formula & symmetry & system & observed & method & remark & result \\
\hline
rhombohedral Li$_{4}$NCl & R-3m & - & - & r²SCAN & - & cell volume per atom 12.5 Å3/atom \\
Ag2TeO4 & C2/c & (001) surface & - & r²SCAN & may be polar & surface energy per unit area 0.66 J m⁻² \\
Ba5Ta4O15 & P-3m1 & - & volume = 14.29 Å³/atom (298 K, diffraction) & DFT-LDA & - & cell volume per atom 13.7 Å3/atom \\
Cd2TeO5 & C2/c & - & - & a fit to the RPA's screening (on r2SCAN's bands) & - & inverse screening radius 1.41 Å⁻¹ \\
orthorhombic Ti$_{3}$SnO$_{8}$ & Immm & - & - & HSE & - & ΔE$_{f}$ -2.78 eV/atom \\
AlB2 & P6/mmm & - & - & r²SCAN & - & surface energy for the energetically favored orientation and termination 1.08 J m⁻²; work function Φ for the most stable facet and termination 4.83 eV \\
orthorhombic MnRh$_{5}$Zn$_{6}$ & Immm & - & - & r2SCAN, from the Fermi surface & - & mean plasma frequency 4.18 eV \\
tetragonal Zr$_{3}$Ge & P4$_{2}$/n & (110) face & - & r²SCAN & - & DFT-r2SCAN adsorption energy of atomic fluorine -2.844 eV \\
monoclinic AgHg$_{12}$Cd$_{11}$O$_{24}$ & C2/m & - & - & r2SCANh & - & ΔE$_{f}$ -0.77 eV/atom \\
cubic La$_{3}$Co$_{4}$Si$_{4}$ & I-43m & (310) face & - & r²SCAN & - & E$_{vac}$ − E$_{F}$ 3.31 eV \\
tetragonal CuInGeS$_{4}$ & I-4 & - & - & HSE06+D3 & - & computed energy band gap 2.59 eV \\
tetragonal ordered Na$_{0.5}$Li$_{0.5}$Bi & P4/mmm & (110) face & - & r²SCAN & perhaps lowered by a distortion & surface energy per unit area 0.35 J m⁻² \\
tetragonal Sc$_{2}$PdAl$_{8}$ & P4/mmm & - & - & DFT-LDA & - & cell volume per atom 16.5 Å3/atom \\
BeHgTe2(110) & I-42d, No. 122 & - & - & HSE06, as a correction to r2SCAN+rVV10 & - & E$_{vac}$ − E$_{VBM}$ (HSE06) 5.41 eV; EA (HSE06, most stable surface) 3.52 eV \\
NiSb3 & Im-3 & - & - & r²SCAN & - & bulk elastic modulus 79 GPa \\
tetragonal ZrCo$_{2}$Si$_{2}$ & I4/mmm & (001) face, NM calculation & - & GGA-PBEsol & - & surface energy per unit area 2.30 J m⁻² \\
cubic Tb$_{4}$PtGa$_{12}$ & Im-3m & - & - & r²SCAN & 4f moments left out & magnetization M 0.00 μB per atom \\
HgInAlO4 & Imma & (110) surface & - & r²SCAN & with the H2O split & energy change upon H$_{2}$O adsorption on a metal or metalloid ion -0.83 eV; E$_{ads}$(H$_{2}$O) − E$_{ads}$(NH$_{3}$) on a metal or metalloid ion 0.11 eV \\
orthorhombic ScMg$_{5}$Ga$_{2}$ & Immm & - & - & r2SCAN+rVV10 & - & cell volume per atom 21.0 Å3/atom \\
brookite (TiO$_{2}$) & - & - & density = 4.14 g/cm³ (brookite, specific gravity of mineral); TiO2 (phase not stated): cohesive energy = 458 kcal/mol (experimental atomization energy) & r²SCAN & - & calculated density 4.12 g/cc; energy relative to competing phases -146 meV per atom; crystal binding energy relative to isolated atoms 6.78 eV/atom \\
monoclinic Rb$_{2}$KGdI$_{6}$ & C2 & (11-1) face & - & r2SCAN+rVV10 & - & surface energy per unit area 0.20 J m⁻² \\
monoclinic Hf$_{4}$Co$_{2}$Cd$_{5}$ & P2/m & Ni at an interstitial site ($\mathrm{Ni_{i}}$) & - & r²SCAN & - & binding energy (BE) of one additional Ni atom -0.10 eV; effective volume of one added nickel atom 6.6 Å³; ΔM$_{tot}$ of the cell on adding one Ni atom 0.00 μB \\
tetragonal NaNdO$_{2}$ & I4$_{1}$/amd & - & - & r²SCAN & 4f moments left out & magnetization M 0.00 μB per atom \\
monoclinic Sc$_{4}$CNS$_{2}$ & P2/m & - & - & r2SCAN+rVV10 & - & shear elastic modulus 105 GPa; modulus of elasticity 253 GPa \\
trigonal LuCuTe$_{2}$ & P3m1 & - & - & HSE & - & computed lowest direct bandgap 2.14 eV; computed energy gap including spin-orbit interaction 0.96 eV \\
tetragonal Pr$_{3}$ScCo$_{8}$Sb$_{8}$ & P4/mmm & - & - & r²SCAN & 4f levels left out & computed energy band gap 0.00 eV \\
hexagonal Re$_{2}$C & P6$_{3}$/mmc & - & - & r²SCAN & - & ΔE$_{f}$ -0.09 eV/atom \\
cubic SrIrP & P2$_{1}$3 & - & - & r²SCAN & - & calculated density 8.10 g/cc; energy relative to competing phases -138 meV per atom; crystal binding energy relative to isolated atoms 5.23 eV/atom; D(E$_{F}$) 0.21 per eV per atom \\
cubic ordered InSb$_{0.125}$As$_{0.875}$ & F-43m & C at an interstitial site ($\mathrm{C_{i}}$) & - & the study of a defect (r2SCAN+rVV10, against HSE06's band edges) & - & ΔH$_{f}$ of the defect at E$_{F}$ = E$_{VBM}$ + E$_{g}$/2 in its most favorable growth limit 4.48 eV; formation energy of the interstitial with the Fermi level at midgap, referenced to the pure element 4.48 eV \\
SrZnBi2 & I4/mmm & interstitial B & - & r2SCAN+rVV10 & - & effective volume of one added boron atom 7.0 Å³; ΔM$_{tot}$ of the cell on adding one B atom 0.00 μB \\
cubic Na$_{15}$Pb$_{4}$ & I-43d & (110) face & - & r²SCAN & on the second side of (110), N next to Na, H to Na and Pb & E$_{a}$(NH$_{3}$* dissociation, r2SCAN) 1.04 eV; r2SCAN activation energy for NH$_{3}$ dissociation from the gas phase 0.49 eV; r²SCAN transition state energy for dissociative chemisorption of NH$_{3}$ 0.492 eV \\
cubic Sc$_{3}$MoO$_{6}$ & Ia-3 & - & - & r2SCAN+U & - & cell volume per atom 12.0 Å3/atom \\